First-principles data

tetragonal C1 In2 O1 [P4/mmm, no. 123], -2% equibiaxial strain in (001) / GGA-PBE / ε$_{⊥}$ (normal to the (001) plane): 1.583 %
cubic elemental sodium [Im$\bar{3}$m, no. 229] / r2SCAN+D3(BJ) / atomic volume: 36.2 Å3/atom; vs expt.: volume 39.49 Å³/atom (293 K, diffraction)
indium(II) selenide, nanosheet, uniaxial ΔL/L$_{0}$ = +2.4% along the in-plane direction orthogonal to a shortest lattice vector / PBE0@PBE / IP: 6.71 eV
Ba2TiSnO6 [P4/mmm] / rVV10 / enthalpy of formation: -2.86 eV atom⁻¹
Mo2S3Se [P3m1], +0.5% uniaxial strain along [11-20] / GFN1-xTB (tight binding) (remark: doubtful: it relaxed to a cell whose proportions differ from the given one's by over 8%) / atomic volume: 18.5 Å3/atom
rhombohedral C2 Si1 Ta1 [R3m, no. 160] / GGA-PBE / average DOS within approximately ±0.2 eV of the Fermi level: 0.389 states/eV per atom / Fermi velocity averaged over the Fermi surface: 3.620 10⁵ m/s
monoclinic Cr1 N4 Ti1 Zr2 [P2/m, no. 10] / PET-OMat-S (machine-learned potential) / Θ$_{D}$ (elastic): 637.1 K
orthorhombic Co1 Sc1 Sn1 [Pnma, no. 62] / GGA-PBE / enthalpy of formation: -0.47 eV atom⁻¹
trigonal ordered Mg$_{0.4}$Cd$_{0.4}$Hg$_{0.2}$Te [P3m1, no. 156] / GGA-PBE / hole effective mass (harmonic mean over directions): 0.147 m_0
rhombohedral ordered Na$_{0.5}$Li$_{0.5}$NbO$_{3}$ [R3, no. 146] / optB88-vdW / hole effective mass (harmonic mean over directions): 2.507 m_0
Mn3Fe3Ga2 [Amm2], -3% biaxial strain in the (010) plane / GGA-PBEsol / length of lattice vector a: 3.961 Å / lattice parameter b: 5.434 Å / c-axis length: 8.567 Å / ρ: 8.496 g/cm^3 / ⟨d$_{NN}$⟩: 2.427 Å / shortest Mn–neighbor distance in the first coordination shell: 2.400 Å
α-gallia / PBE0@PBE / computed direct band gap: 4.885 eV; vs expt.: smallest direct gap 5.32 eV (corundum)
Ge2 S5 Sc2, nanosheet / HSE / computed direct band gap: 1.446 eV
orthorhombic Mo1 Nb1 O4 [Cmmm, no. 65] / MACE-MPA-0 (machine-learned potential) (remark: doubtful: it relaxed to a cell whose proportions differ from the given one's by over 8%) / atomic volume: 12.6 Å3/atom
orthorhombic silver(I) nitrite [Imm2, no. 44] / PBEsol+D3(BJ) / computed energy gap: 1.16 eV
orthorhombic Mo3 S8 Sn1 [Pmm2, no. 25] / LDA (remark: doubtful: it includes the strain energy of another functional's geometry) / enthalpy of formation: -0.90 eV atom⁻¹
orthorhombic Cd2 Mg1 Te3 [Cmc2$_{1}$, no. 36] / r²SCAN / ρ: 5.029 g/cm^3 / ⟨d$_{NN}$⟩: 2.812 Å / length of lattice vector a: 4.618 Å / lattice parameter b: 23.94 Å / c-axis length: 7.552 Å / average Te-site bond length (4 nearest neighbors): 2.827 Å
Ag9InSnSb [P4mm], +1.6% uniaxial strain along [110] / GGA-PBE / strain averaged over the two transverse directions: -0.534 %
L12 Ni$_{3}$Mn, +1% equibiaxial strain in (111) / GGA-PBEsol / magnetic moment per atom: 1.15 Bohr magnetons per atom; vs expt.: unstrained Ni0.75Mn0.25 (Pm-3m): saturation moment per atom 1.02 μB (atomically ordered)
monoclinic Cu1 Zr1 [Cm, no. 8], +0.75% equibiaxial strain in (001) / GGA-PBE / length of lattice vector a: 6.574 Å / lattice parameter b: 8.348 Å / c-axis length: 5.299 Å / ρ: 7.268 g/cm^3 / ⟨d$_{NN}$⟩: 2.660 Å / shortest Zr–neighbor distance in the first coordination shell: 2.696 Å; vs expt.: unstrained Cu1 Zr1 (amorphous): density 7.3 g/cm³ (melt-spun metallic glass ribbon)
tetragonal As2 Cu1 Mn3 [P4mm, no. 99], +3.6% strain along [110], no Poisson relaxation / LDA / computed energy gap: 0.00 eV
Ga3TeSeS, sheet / GLLB-SC / hole effective mass (harmonic mean over directions): 0.363 m_0
trigonal Ni1 Sn2 Zn1 [P$\bar{3}$m1, no. 164] / PET-OMat-S (machine-learned potential) / enthalpy of formation: -0.15 eV atom⁻¹
trigonal ordered Cd$_{0.25}$Zn$_{0.75}$O [P3m1, no. 156], -1.5% equibiaxial strain in (0001) / LAK (remark: doubtful: it includes the strain energy of another functional's geometry) / energy relative to the unstrained structure: 12.28 meV/atom